Formula & Symmetry & measured & Theory & Volume per atom [Å^3/atom] \\
\hline
CsCl-type AuCs & Pm$\bar{3}$m, #221 & volume = 38.60 Å³/atom (293 K, diffraction) & HSEsol & 37.6 \\
O'3-NiNaO$_2$ & - & volume = 9.98 Å³/atom (diffraction) & r2SCAN meta-GGA & 9.8 \\
U2V3P & P63/mmc & - & r2SCAN meta-GGA & 16.2 \\
(C$_6$H$_2$O$_2$Cl$_2$)(Cl$_2$) & P$\bar{1}$, #2 & - & r2SCAN+rVV10 & 14.7 \\
ZrCaTlF$_7$ & Cmcm, #63 & - & r2SCAN meta-GGA & 16.4 \\
AuCsSb & C2/m, #12 & - & r2SCAN meta-GGA & 36.1 \\
IrOs$_3$Y$_2$ & P6$_3$/mmc, #194 & - & DFT (PBE) & 18.1 \\
Fe(TeO3)F & P21/c & volume = 13.11 Å³/atom (293 K, diffraction) & r2SCAN+rVV10 & 13.1 \\